- triclinic TaNbV2O10 (P1, triclinic), neutral O-site vacancy (site 8 of 10), 28-atom simulation cell: r2SCAN net spin magnetic moment per cell 2 μ_B, maximum spin magnetic moment on a single atom 0.800 μ_B
- rhombohedral RbAlC2O6 (R-3, rhombohedral), substitutional Cd on the Al site, 1 in every 4 substituted: LDA net spin magnetic moment per cell 1 μ_B, maximum spin magnetic moment on a single atom 0.087 μ_B
- β-Lu2Si2O7, substitutional Hf on the Lu site, 1 in every 6 substituted: vdW-DF-cx net spin magnetic moment per cell 0.934 μ_B
- rhombohedral Mn2HfSnO6 (R3, rhombohedral), substitutional In on the Mn site (6-fold site), 1 in every 8 substituted: LDA+U (remark: doubtful: the moment doesn't fit the electron count, so bands are partly filled on this k-mesh) net spin magnetic moment per cell 4.592 μ_B, maximum spin magnetic moment on a single atom 4.542 μ_B
- monoclinic Ag2BC11F10 (Cm, monoclinic), distant pair: r2SCAN+D4 net spin magnetic moment per cell 0.000 μ_B, maximum spin magnetic moment on a single atom 0.131 μ_B, pair interaction energy (negative = attractive) -0.004 eV
- elpasolite-type K2LiFeF6 (Fm-3m, cubic), neutral K-site vacancy, 30-atom simulation cell: r2SCAN net spin magnetic moment per cell 14 μ_B, maximum spin magnetic moment on a single atom 4.112 μ_B
- monoclinic Lu2GeSiO7 (Cm, monoclinic), substitutional Ga on the Si site, 1 in every 4 substituted: PBEsol net spin magnetic moment per cell 1 μ_B, maximum spin magnetic moment on a single atom 0.130 μ_B
- stannite Cu2CdSnSe4 (I-42m), Ni substituting for Cu, 1 in 8: PBEsol (remark: doubtful) net spin magnetic moment per cell 0.333 μ_B, maximum spin magnetic moment on a single atom 0.238 μ_B
- rhombohedral Sc3In2Ga2N7 (R3m, rhombohedral), substitutional Si on the N site (site 3 of 7), x_Si = 4.76%: r2SCAN+D3(BJ) net spin magnetic moment per cell 0.920 μ_B, maximum spin magnetic moment on a single atom 0.203 μ_B
- 3R-InSe, substitutional Li on the Se site (site 1 of 2), 1 in every 14 substituted: rVV10 (remark: doubtful) net spin magnetic moment per cell 0.111 μ_B, maximum spin magnetic moment on a single atom 0.008 μ_B
- wolframite-type NiMoO4 (P2/c), Re substituting for Ni, 1 in 4: r2SCAN (remark: not the ground state) net spin magnetic moment per cell 7 μ_B
- orthorhombic MgSiN2 (Pna2_1, orthorhombic), substitutional Sb on the Mg site, x_Sb = 12.5%: r2SCAN net spin magnetic moment per cell 1 μ_B, maximum spin magnetic moment on a single atom 0.210 μ_B
- hexagonal Bi2Si3O9 (P6_3/m, hexagonal), substitutional W on the Si site, 1 in every 6 substituted: r2SCAN net spin magnetic moment per cell 2 μ_B
- monoclinic Ga2AlP3 (Cm, monoclinic), neutral P-site vacancy (site 4 of 6), 36-atom simulation cell: LDA (remark: doubtful) net spin magnetic moment per cell 0.103 μ_B, maximum spin magnetic moment on a single atom 0.010 μ_B
- rhombohedral Ba3NiO4 (R-3c, rhombohedral), substitutional Nb on the Ni site, 1 in every 4 substituted: r2SCAN net spin magnetic moment per cell 5 μ_B, maximum spin magnetic moment on a single atom 1.302 μ_B
- rhombohedral ZnIrF6 (R-3, rhombohedral), substitutional Sb on the Ir site, 1 in every 4 substituted: r2SCAN+rVV10 net spin magnetic moment per cell 2 μ_B, maximum spin magnetic moment on a single atom 0.399 μ_B
- trigonal LiNbO3, substitutional Rh on the Nb site, 1 in every 8 substituted: r2SCAN+rVV10 net spin magnetic moment per cell 2 μ_B, maximum spin magnetic moment on a single atom 0.917 μ_B
- trigonal Rb2LiTiCl6 (P-3m1, trigonal), neutral interstitial Ti, 30-atom simulation cell: PBEsol net spin magnetic moment per cell 5 μ_B, maximum spin magnetic moment on a single atom 1.208 μ_B
- chalcopyrite MgSiP2, substitutional Ta on the Mg site, 1 in every 10 substituted: AK13 net spin magnetic moment per cell 0.994 μ_B, maximum spin magnetic moment on a single atom 0.634 μ_B
- trigonal Ru5Co (P-3m1, trigonal), substitutional Ni on the Co site, x_Ni = 16.7%: PBEsol (remark: doubtful) net spin magnetic moment per cell 5.439 μ_B
- CaTiF5 (C2/c), Pb substituting for Ti, 16.7% Pb: LDA+U net spin magnetic moment per cell 4 μ_B, maximum spin magnetic moment on a single atom 0.919 μ_B
- rhombohedral Sc6InN7 (R-3, rhombohedral), neutral Sc-site vacancy, 28-atom simulation cell: r2SCAN (remark: doubtful: the moment doesn't fit the electron count, so bands are partly filled on this k-mesh) net spin magnetic moment per cell 1.868 μ_B, maximum spin magnetic moment on a single atom 0.395 μ_B
- K2PtCl6-type Rb2HfCl6, substitutional Ta on the Hf site, 1 in every 4 substituted: PBEsol net spin magnetic moment per cell 1 μ_B, maximum spin magnetic moment on a single atom 0.582 μ_B
- tetragonal MnHfAs2O8 (I-4m2, tetragonal), substitutional Cl on the O site (2-fold site), 1 in every 24 substituted: r2SCAN+rVV10 (remark: not the ground state) net spin magnetic moment per cell 14 μ_B, maximum spin magnetic moment on a single atom 4.398 μ_B
- orthorhombic CaHfO3 (Pnma, orthorhombic), substitutional N on the O site (next to 2 Ca and 2 Hf), 1 in every 24 substituted: AM05 net spin magnetic moment per cell 1 μ_B, maximum spin magnetic moment on a single atom 0.770 μ_B
- rhombohedral MgCN2 (R-3m, rhombohedral), substitutional Ge on the N site, 1 in every 32 substituted: r2SCAN net spin magnetic moment per cell 1 μ_B
- orthorhombic Bi2Fe4O9 (Pmc2_1, orthorhombic): HSE06 net spin magnetic moment per cell 40 μ_B, maximum spin magnetic moment on a single atom 4.256 μ_B [experiment: Bi2Fe4O9 (Pbam): ordered moment 3.73 μB (single crystal, for Fe, 15 K, single-crystal neutron diffraction)]
- orthorhombic Al2NP (Pmn2_1, orthorhombic), neutral N-site vacancy, 32-atom simulation cell: PBEsol (remark: doubtful: the moment doesn't fit the electron count, so bands are partly filled on this k-mesh) net spin magnetic moment per cell 0.630 μ_B, maximum spin magnetic moment on a single atom 0.039 μ_B
- monoclinic Sc5In2GaN8 (Cm, monoclinic), neutral In-site vacancy (site 2 of 2), 32-atom simulation cell: HLE16 (remark: doubtful) net spin magnetic moment per cell 2.997 μ_B
- double perovskite Sr2GdRuO6, neutral interstitial O, 40-atom simulation cell: PBEsol (remark: not the ground state; doubtful) net spin magnetic moment per cell 40 μ_B
- monoclinic BaMg2Sb2 (C2/c, monoclinic), substitutional Te on the Sb site, 1 in every 16 substituted: r2SCAN (remark: doubtful) net spin magnetic moment per cell 0.998 μ_B
- cubic Li2O (Fm-3m, cubic), substitutional Cd on the Li site, x_Cd = 3.85%: HSE06 net spin magnetic moment per cell 1 μ_B, maximum spin magnetic moment on a single atom 0.147 μ_B